First-principles data

compound; symmetry; system; experiment; functional; remark; result
PtGe2; Pnnm; neutral Pt-on-Ge antisite, 24-atom cell; -; SCAN; -; D(E) averaged from about 0.4 eV below to about 0.4 eV above E_F 0.393 states/eV per atom
WP; #187; (11-20) surface, film thickness 4.8 Å; -; GGA-PBEsol; -; D(E) averaged from about 0.2 eV below to about 0.2 eV above E_F 0.292 states/eV per atom
Pt3Rh5; I4/mmm; -; -; GGA-PBEsol; doubtful; ΔH_mix from the Fm-3m end members Rh and Pt -15.73 meV/atom
CrGaO3; #161; neutral missing chromium atom, 40-atom host supercell; -; r²SCAN; -; "mean outward relaxation of the nearest neighbours around the defect 0.151 Å; maximum host-atom displacement Δr_max 0.204 Å"
WMoAl10; #149; silicon on the aluminum site (site 4 of 5), site fraction 1/40; -; SevenNet-0 (machine-learned potential); -; ΔE_sub 0.02 eV
BaZrO3; #65; nitrogen on the oxygen site (site 2 of 2), doped with 4.17% nitrogen and biaxially strained by +0.8% in the (110) plane; -; GGA-PBE; -; "M_tot per cell 0.999 Bohr magnetons; highest spin moment of any atom 0.467 Bohr magnetons"
cubic TlI; -; neutral missing iodine atom, 32-atom host supercell; -; r²SCAN; doubtful; "M_tot per cell 0.462 Bohr magnetons; highest spin moment of any atom 0.009 Bohr magnetons"
WSeS; #156; bismuth on the selenium site (site 3 of 3), 8.33% Bi substitution; -; PBE+D3(BJ); -; "lattice parameter along the a axis 3.219 Å; cell length c 18.95 Å; mean dopant–neighbour distance over the 3 closest atoms 2.864 Å; ΔV_atom/V_atom 1.710 %"
Ta2Co; I4/mcm; -; a = 6.116, c = 4.969 Å (diffraction); GGA-PBE; -; "lattice parameter along the a axis 6.126 Å; cell length c 4.976 Å; ρ_calc 14.97 g/cm³; average distance from each atom to its closest neighbor 2.572 Å; separation of the closest pair of atoms 2.488 Å"
orthorhombic SrCuO2; -; (001) surface, film thickness 8.0 Å; -; DFT-LDA; -; surface energy per unit area 1.17 J/m2
LiC12; P6/mmm; -; -; PBE+D3(BJ); -; D(E) averaged from about 0.4 eV below to about 0.4 eV above E_F 0.129 states/eV per atom
SrCaZn4P4; C2/m; -; -; PET-OMAD-S (machine-learned potential); -; mean atomic volume 19.2 Å³/atom